Simulation summary

| Formula | Symmetry | System | Method | Remark | Result | measured |
|---|---|---|---|---|---|---|
| AgRhF4 | Cmmm | - | r2SCAN+D3(BJ) | without LO-TO splitting | highest zone-center phonon 526 cm-1 | - |
| cubic Ti₂WRu | Fm-3m | - | PBEsol | - | volume 15 Å³/atom | - |
| rock-salt indium monoarsenide | Fm-3m | -3% [110] uniaxial strain | r2SCAN | - | lowest optical phonon at the zone centre (negative if imaginary) 107.8 cm⁻¹ | - |
| hexagonal CaCu₂Au₃ | P6/mmm | - | PBEsol | without LO-TO splitting | highest zone-center phonon 238 cm-1 | - |
| Ta3Ru4Cu | Pmmm | +3% uniaxial strain along [001] | r2SCAN | - | density of states within about 0.2 eV of the Fermi level 0.304 states/eV per atom; energy relative to the unstrained cell 10.48 meV/atom; uniaxial stress, positive in tension 7.532 GPa | - |
| monoclinic Sc₂SnSe₄ | C2/m | - | r2SCAN | - | mean distance from Se to its 4 nearest neighbours 2.795 Å | - |
| MgHgZnSe3 | Cm | - | r2SCAN | - | electron effective mass 0.12 m_e | - |
| rhombohedral barium titanium trisulfide (BaTiS₃) | R-3c | - | PBEsol | doubtful: the cell is unstable against strain in DFT | elastic constant C11 62.46 GPa; elastic constant C12 128.6 GPa; elastic constant C13 56.97 GPa; elastic constant C33 122.1 GPa; elastic constant C44 22.40 GPa | - |
| cubic Lu₃ZrO | Pm-3m | - | r2SCAN | - | bulk modulus 84 GPa | - |
| MgHgBeS3 | Imm2 | -4.5% biaxial strain in the (001) plane | r2SCAN | without LO-TO splitting | highest zone-center phonon 573 cm-1 | - |
| chalcopyrite silver thioaluminate | - | +2.4% biaxial strain in (001), no Poisson relaxation | r2SCAN | - | mean distance to the nearest neighbour 2.367 Å; shortest distance from Ag to its first shell of neighbours 2.624 Å; longest distance from Ag to its first shell of neighbours 2.624 Å | - |
| LiAuTe2 | P3m1 | - | r2SCAN | - | formation energy -0.2 eV/atom | - |
| tetragonal Cs₂KRbSe₂ | P-4m2 | - | MACE-MPA-0 (machine-learned potential) | - | volume 47 Å³/atom | - |
| hexagonal AlNi₂Cu₃ | P6/mmm | - | PBEsol | - | bulk modulus 161 GPa | - |
| CaAlSnH | P3m1 | - | PET-OMat-S+D3(BJ) (machine-learned potential) | without LO-TO splitting | highest zone-center phonon 1358 cm-1 | - |
| rock-salt tantalum(IV) carbide | - | +4.5% [110] uniaxial strain | r2SCAN+SOC | - | volume 11 Å³/atom | unstrained TaC (Fm-3m): volume = 11.04 Å³/atom (diffraction) |
| CsRbLi4AsP | Pmm2 | - | LDA | without LO-TO splitting | highest zone-center phonon 481 cm-1 | - |
| Rb3K3Hg3Te2Se | Imm2 | - | SevenNet-l3i5+D3(BJ) (machine-learned potential) | doubtful: it relaxed to a cell whose proportions differ from the given one's by over 8% | volume 36 Å³/atom | - |
| hexagonal tantalum diphosphide (TaP₂) | P6/mmm | - | MS1 | - | volume 14 Å³/atom | - |
| tetragonal LuNi₂Si₂ | I4/mmm | +1% [100] uniaxial strain | r2SCAN | - | lattice constant c 9.411 Å; density 8.079 g/cm³; mean distance to the nearest neighbour 2.415 Å; shortest distance from Lu to its first shell of neighbours 3.003 Å; longest distance from Lu to its first shell of neighbours 3.069 Å; mean transverse strain -0.248 % | - |
| monoclinic NaLi₂Ta₃O₆ | Cm | - | GAM | without LO-TO splitting | highest zone-center phonon 598 cm-1 | - |
| tetragonal TaTi₄C₅ | I4/m | - | PBEsol | - | formation energy -0.9 eV/atom | - |
| cubic MgHf₃N₄ | Pm-3m | - | rSCAN | - | density of states within about 0.2 eV of the Fermi level 0.140 states/eV per atom | - |
| triclinic InSeS₂ | P1 | - | rVV10 | - | volume 27 Å³/atom | - |
| tetragonal Ca₃MgCu₂ | P4/mmm | (100) in-plane biaxial strain of -1% | BEEF-vdW | - | volume 26 Å³/atom | - |
| TiCo2Al2 | I4/mmm | at 4 GPa | optB86b-vdW | - | volume 13 Å³/atom | - |
| cubic MgScIrGe | F-43m | - | PET-OMat-S (machine-learned potential) | - | bulk modulus 118 GPa | - |
| tetragonal Ta₄WRu | P4/mmm | - | PBEsol | - | volume 17 Å³/atom | - |
| tetragonal BaCdBiF | P4/nmm | - | PET-MAD-S 1.6 (machine-learned potential) | doubtful: the cell is unstable against strain in DFT | shear modulus (Hill average) 17.03 GPa; Young's modulus (Hill average) 44.06 GPa; elastic constant C11 78.07 GPa; elastic constant C12 13.73 GPa; elastic constant C13 28.57 GPa; elastic constant C33 36.19 GPa | - |
| wurtzite AlN | P63mc | - | PBE0 | - | computed smallest direct gap 6.340 eV | band gap = 6.2 eV (2H, 300 K) |
| rhombohedral Be₃Cd₂Zn₂S₇ | R3m | - | PET-OMAD-S (machine-learned potential) | - | formation energy -0.8 eV/atom | - |
| Ga3NPSb | P3m1 | - | PBEsol | doubtful | resistivity from phonons at 300 K (in the basal plane) 68.32 μΩ cm; resistivity from phonons at 300 K (along c) 468.0 μΩ cm | - |